First-principles data

PBE0@PBE run on M'-type YTaO4, lutetium incorporated on the yttrium sublattice, substitution level 1/4 finished: theoretical width of the largest electronic gap close to E_F = 6.763 eV, theoretical occupied-unoccupied gap = 6.763 eV; vs lab value: YTaO4 (P2/c): optical gap 5.1 eV (at an unstated temperature, from absorption and luminescence, on a powder)
r²SCAN run on ordered In0.25Ga0.5Al0.25Sb in P1, neutral gallium interstitial, supercell size: 32 atoms finished: theoretical width of the largest electronic gap close to E_F = 0.240 eV, theoretical occupied-unoccupied gap = 0.000 eV
HSE06@PBE run on AlB6N7 in R3, carbon incorporated on the nitrogen sublattice (site 2 of 3), substitution level 1/28 (remark: doubtful) finished: theoretical width of the largest electronic gap close to E_F = 2.338 eV
PBEsol0 run on Ba2LaNbO6 in C2/m finished: theoretical width of the largest electronic gap close to E_F = 5.235 eV, theoretical occupied-unoccupied gap = 5.235 eV
PBE run on InAl5As6 in P1 finished: theoretical width of the largest electronic gap close to E_F = 1.393 eV, theoretical occupied-unoccupied gap = 1.393 eV
LDA run on BN in Cmc21, +1% biaxial strain in the (11-20) plane finished: theoretical width of the largest electronic gap close to E_F = 4.916 eV, theoretical occupied-unoccupied gap = 4.916 eV; vs lab value: unstrained BN (hexagonal, P63/mmc): band gap 5.95 eV (single crystal, direct, estimated from experiment)
PBEsol+D3 run on ordered In0.5Ga0.5N in Pmn21 finished: theoretical width of the largest electronic gap close to E_F = 0.333 eV, theoretical occupied-unoccupied gap = 0.333 eV; vs lab value: In0.5Ga0.5N (alloy, wurtzite, P63mc): band gap 1.75 eV (film, 295 K, optical absorption)
BLYP run on BaPbZr2O6 in Pmm2 finished: theoretical width of the largest electronic gap close to E_F = 3.221 eV, theoretical occupied-unoccupied gap = 3.221 eV